Simulation summary

r2SCAN run on Fe2Sc2Te5 in Cmc21, No. 36 finished: shear modulus = 28 GPa, Young's modulus = 72 GPa
r2SCAN run on Ti2Nb2C3 in R-3m, No. 166 finished: shear modulus = 154 GPa, Young's modulus = 382 GPa
HSE06 run on BiScO4 in P2/c, No. 13 finished: computed least direct gap = 2.59 eV
HSE06 run on Na2MoO4 in Fd-3m finished: volume = 13.5 Å³/atom; vs experimental value: volume = 13.50 Å³/atom (298 K, diffraction)
Boltzmann equation in the hybrid HSE06+D3 run on AlGeTe in R-3m, No. 166, temperature: 300 finished: mean lattice thermal conductivity at 300 K by the Boltzmann equation in HSE06 = 17.84 W/(m K), lattice thermal conductivity in its worst direction at 300 K by the Boltzmann equation in HSE06 = 3.44 W/(m K), ratio of the best direction's lattice thermal conductivity to the worst's at 300 K by the Boltzmann equation in HSE06 = 7.29, mean width of the phonons, as a share of their frequency, at 300 K by the Boltzmann equation in HSE06 = 0.38 %, share of the lattice thermal conductivity that is tunnelling between modes at 300 K by the Boltzmann equation in HSE06 = 0.23 %
r2SCAN+rVV10 run on Sc3AlO6 in R-3 finished: volume = 10.9 Å³/atom
r2SCAN run on ordered CuTe0.25S0.75 in Pmn21, No. 31 finished: volume = 18.9 Å³/atom
HSEsol run on WSb14O24 in P1 finished: net magnetic moment = 0.00 μB/atom
r2SCAN run on RuP3 in P-1, No. 2 finished: mean electron effective mass = 0.76 m_e
G₀W₀@r2SCAN run on InAl2N3 in Cmc21, No. 36 finished: computed excess of the least direct gap over the band gap by G0W0, before the exciton = 0.00 eV
r2SCAN run on Sc2BiTe in Pbcm, No. 57 finished: bulk modulus = 64 GPa
r2SCAN run on YMnSi in Pnma, No. 62 finished: largest atomic moment = 3.65 μB, magnetisation = 0.00 T, size of the spin polarisation at Fermi level = 0.00 %, lead of parallel spins over the best other order = -119 meV per magnetic atom